Calculated properties

| Compound | Space group | Case | Theory | Remark | Result | observed |
|---|---|---|---|---|---|---|
| B2FePd | Amm2, No. 38 | +2.4% isotropic strain within the (001) plane | DFT-PBEsol | - | DOS within ~0.2 eV of E_F 0.407 states/eV per atom; mean Fermi speed 3.388 10⁵ m/s; spin polarisation of the electronic states near the Fermi level -16.58 %; largest local spin magnetic moment μ_spin 1.491 μ_B | - |
| Au2Ca3HgSr3Zn | Amm2, No. 38 | - | PET-OMAD-S (machine-learned potential) | - | average volume per atom 29.9 A^3/atom | - |
| BaBiBrO2 | I4mm, No. 107 | -2% uniaxial deformation along [110] | DFT-PBEsol | - | strain energy 3.064 meV per atom; uniaxial normal stress (compression negative) -2.125 GPa | - |
| ZrTiN2 | R-3m | at 20 GPa | DFT-r2SCAN | - | calculated band gap 0.00 eV | - |
| Li2NbBiO6 | R3 | - | DFT-PBE | - | average volume per atom 12.3 A^3/atom | - |
| TeZn | - | -4.5% uniaxial deformation along [110] | DFT-PBE | - | strain energy 12.22 meV per atom; uniaxial normal stress (compression negative) -3.005 GPa | - |
| ScMo2Cr | P2/m | -1% biaxial strain in the (100) plane | MACE-MPA-0 (machine-learned potential) | - | strain energy 2.349 meV per atom; average of the two in-plane principal stresses (tension taken as positive) -2.408 GPa | - |
| MgSn2Te8Zn5 | P3m1, No. 156 | - | DFT-PBE | - | mass density 4.996 g cm⁻³; ⟨d_NN⟩ 2.735 Å; a-axis lattice constant 4.405 Å; lattice constant c 31.84 Å; Sn-site bond length averaged over the 4 nearest neighbours 3.119 Å | - |
| CrN3Sr2 | P-1, No. 2 | pressure: 6 GPa | WC | - | calculated direct band gap 0.719 eV | - |
| hexagonal Mg2Ni | P6222, No. 180 | -0.75% isotropic strain within the (10-10) plane | SCAN | - | DOS within ~0.4 eV of E_F 0.458 states/eV per atom | - |
| NaSeTeTi | R3m, No. 160 | pressure: 8 GPa | DFT-PBE | - | calculated band gap 0.00 eV | - |
| In | Pm-3m | - | DFT (LDA) | - | average volume per atom 26.4 A^3/atom | In (I4/mmm): volume = 26.02 Å³/atom (diffraction) |
| K2NbO6Ta | P4mm, No. 99 | - | HSE06@PBE | - | calculated direct band gap 4.284 eV | - |
| MnO2 | P42nm | -0.5% uniaxial strain along [110] | DFT-r2SCAN | - | average electron effective mass 1.23 m₀ | - |
| BaCaO6Ti2 | P4mm, No. 99 | -1% isotropic strain within the (001) plane | rigid-ion Morse (force field) | doubtful: it relaxed to a cell whose proportions differ from the given one's by over 8% | average volume per atom 12.0 A^3/atom | - |
| Fe16Si7V6 | Fm-3m, No. 225 | - | DFT-PBE | - | a-axis lattice constant 11.06 Å | - |
| MgPbS2 | Pmmn | +2% uniaxial strain along [100] | DFT-PBEsol | - | strain energy 2.294 meV per atom; uniaxial normal stress (compression negative) 1.722 GPa | - |
| Ga2In2P3Sb | Amm2, No. 38 | -2.4% uniaxial deformation along [100] | DFT (LDA) | - | strain energy 4.442 meV per atom; uniaxial normal stress (compression negative) -2.456 GPa | - |
| BeCl2 | P-3m1, No. 164 | - | PBE+D3(BJ) | - | average volume per atom 17.4 A^3/atom | BeCl2 (Ibam): volume = 22.58 Å³/atom (diffraction) |
| Al2BiBr | Cm, No. 8 | - | PBE+D3(BJ) | - | average volume per atom 28.2 A^3/atom | - |
| AlF3H2O2Pb | P-1, No. 2 | -1.2% isotropic strain within the (001) plane | DFT-PBE | - | longest O bond length in the first coordination shell 0.984 Å; ε_zz (z normal to the (001) plane) 0.821 % | - |
| Co5Ge6RuZr | Cmm2, No. 35 | - | PET-OMat-S (machine-learned potential) | - | average volume per atom 13.7 A^3/atom | - |
| GeN8Si5 | Pm, No. 6 | - | DFT-PBE | - | average volume per atom 10.9 A^3/atom | - |
| Ba3Hf2O9Zr | P4/mmm, No. 123 | - | PW91 | doubtful: it includes the strain energy of another functional's geometry | formation energy from the elements -3.51 eV/atom | - |